Computed values

* vacancy-ordered double perovskite Rb2TeCl6 [Fm-3m]: HSE calculated lowest direct bandgap 3.689 eV
* Gd1 Ge1 Ni5 [P6_3/mmc]: PBE+U heat of formation -0.3 eV/atom
* zirconium orthosilicate [#4]: GGA-PBE D$_{calc}$ 2.892 g/cm3, average distance from each atom to its closest neighbor 1.763 Å, unit-cell edge length a 5.992 Å, cell parameter along the b axis 4.235 Å, cell length c 8.294 Å, lattice angle β of the conventional cell 90.00 degrees [measured: ZrSiO4 (zircon, I41/amd): density 4.7 g/cm³ (mineral)]
* ordered HfS$_{0.5}$Se$_{1.5}$ [#164], P$\bar{3}$m1 ordering, 25% unlike pairs: PET-MAD-S 1.6+D3(BJ) (machine-learned potential) volume 24 A^3/atom
* Ga$_{7}$P$_{5}$As$_{2}$ [#160], (10$\bar{1}$0) in-plane biaxial strain of +1.5%: SevenNet-0 (machine-learned potential) strain energy 3.550 meV/atom, mean in-plane stress σ$_{∥}$ (positive = tensile) 1.736 GPa
* ordered Ba$_{0.5}$Ca$_{0.5}$RuO$_{3}$ [#121]: MACE-MPA-0 (machine-learned potential) (remark: without LO-TO splitting) highest Γ-point phonon frequency 582 1/cm
* hexagonal close-packed palladium: EAM (force field) elastic constant C$_{44}$ 28.57 GPa, polycrystalline Poisson's ratio ν (Hill average) 0.414, longitudinal wave speed c$_{L}$ in a polycrystal 4.458 km/s, shear sound speed (polycrystalline) 1.704 km/s, Debye temperature derived from elastic moduli 234.9 K [measured: Pd (Fm-3m): Poisson's ratio 0.393 (polycrystal, static optical interferometry); Pd (fcc, Fm-3m): longitudinal speed of sound 4540 m/s (293 K), transverse speed of sound 1900 m/s; Pd (phase not stated): Debye temperature 274 K (low temperature limit)]
* Zn$_{6}$STe$_{5}$ [#8]: GGA-PBE calculated lowest direct bandgap 0.781 eV
* Ni$_{2}$CuTi [#160]: GGA-PBEsol D$_{calc}$ 7.993 g/cm3, average distance from each atom to its closest neighbor 2.496 Å, unit-cell edge length a 2.559 Å, cell length c 25.14 Å, average nearest-neighbor distance at the 12-coordinate Ni site 2.531 Å
* ZrTiVSi3 [Amm2], +2.25% shear strain between [001] and [010]: AM05 near-Fermi-level density of states (DOS, window half-width ≈ 0.2 eV) 0.480 states/eV per atom, strain energy 2.826 meV/atom, stress in shear 2.650 GPa
* Zn$_{7}$SeTe$_{6}$ [#166]: PET-OMAD-S (machine-learned potential) elastic constant C$_{44}$ 35.17 GPa, polycrystalline Poisson's ratio ν (Hill average) 0.326, longitudinal wave speed c$_{L}$ in a polycrystal 3.704 km/s, shear sound speed (polycrystalline) 1.884 km/s, Debye temperature derived from elastic moduli 224.3 K
* ordered MnSb$_{0.5}$As$_{0.5}$ [#187]: GGA-PBE heat of formation -0.1 eV/atom
* ReMoS$_{4}$, atomically thin sheet: GGA-PBE near-Fermi-level density of states (DOS, window half-width ≈ 0.2 eV) 0.550 states/eV per atom
* PtRhO$_{4}$ [#47], biaxially strained by +2.4% in the (001) plane, cell otherwise fixed: GGA-PBE near-Fermi-level density of states (DOS, window half-width ≈ 0.4 eV) 0.644 states/eV per atom, strain energy 20.80 meV/atom, mean in-plane stress σ$_{∥}$ (positive = tensile) 12.19 GPa
* silver indium oxide [#156], pressure: 4 GPa: GGA-PBE calculated E$_{g}$ 0.0 eV [measured: AgInO2 (R-3m) at ambient pressure: band gap 2.0 eV]
* molybdenum diselenide, atomically thin sheet: WC calculated lowest direct bandgap 1.435 eV
* ordered W$_{0.25}$Mo$_{0.75}$S$_{2}$ [#194]: GFN1-xTB (tight binding) (remark: doubtful: it relaxed to a cell whose proportions differ from the given one's by over 8%) calculated E$_{g}$ 1.3 eV
* ordered Hf$_{0.5}$Zr$_{0.5}$O$_{2}$ [#115]: WC electron effective mass m* 0.87 m₀
* HfSnO$_{4}$ [#65]: PET-MAD-S 1.6 (machine-learned potential) (remark: without LO-TO splitting) highest Γ-point phonon frequency 777 1/cm
* Y2ScInN4 [P2/m]: r²SCAN calculated lowest direct bandgap 1.211 eV
* zinc-blende InSb [F-43m]: r²SCAN D$_{calc}$ 5.578 g/cm3, average distance from each atom to its closest neighbor 2.839 Å, unit-cell edge length a 6.556 Å, average nearest-neighbor distance at the 4-coordinate In site 2.839 Å [measured: density 5.78 g/cm³ (300 K), a = 6.48 Å (cubic)]
* silicon dioxide [#180], (0001) in-plane biaxial strain of -2%: PET-OMAD-S (machine-learned potential) strain energy 4.667 meV/atom, mean in-plane stress σ$_{∥}$ (positive = tensile) -2.684 GPa
* MoSSe [#187], biaxially strained by +2% in the (0001) plane, cell otherwise fixed: GGA-PBE calculated lowest direct bandgap 0.632 eV
* beryllium [#194]: GGA-PBEsol volume 8 A^3/atom [measured: volume 8.11 Å³/atom (diffraction)]
* Sn$_{2}$TiS$_{6}$, atomically thin sheet, strained +2.25% along both in-plane axes: GGA-PBE (remark: doubtful: the k-points may have missed a band edge, or a crossing of bands) electron effective mass m* 0.97 m₀
* ordered ZnSe$_{0.5}$S$_{0.5}$ [#115], (001) in-plane biaxial strain of -1%: Stillinger-Weber (force field) lowest Γ-point phonon frequency excluding acoustic modes (imaginary reported as negative) 138.5 1/cm
* BeBrCl [#46], uniaxial strain ε = -1% along [001]: DFT-LDA calculated lowest direct bandgap 5.566 eV
* Bi$_{2}$SnSe$_{4}$, atomically thin sheet: GGA-PBE (remark: doubtful) ionisation energy 5.6 eV
* SrZn2Sb2 [P-3m1]: r²SCAN unit-cell edge length a 4.513 Å, cell length c 7.741 Å, D$_{calc}$ 5.618 g/cm3, average distance from each atom to its closest neighbor 2.837 Å [measured: a = 4.503, c = 7.721 Å (polycrystal)]
* CuMn$_{3}$F$_{8}$ [#111]: PET-OMat-S (machine-learned potential) volume 12 A^3/atom
* CSi$_{3}$ [#156], uniaxial strain ε = -0.5% along [0001]: GFN1-xTB (tight binding) lowest Γ-point phonon frequency excluding acoustic modes (imaginary reported as negative) 124.4 1/cm
* rhombohedral Bi [R-3m]: GGA-PBEsol volume 34 A^3/atom [measured: volume 35.07 Å³/atom (78 K, diffraction)]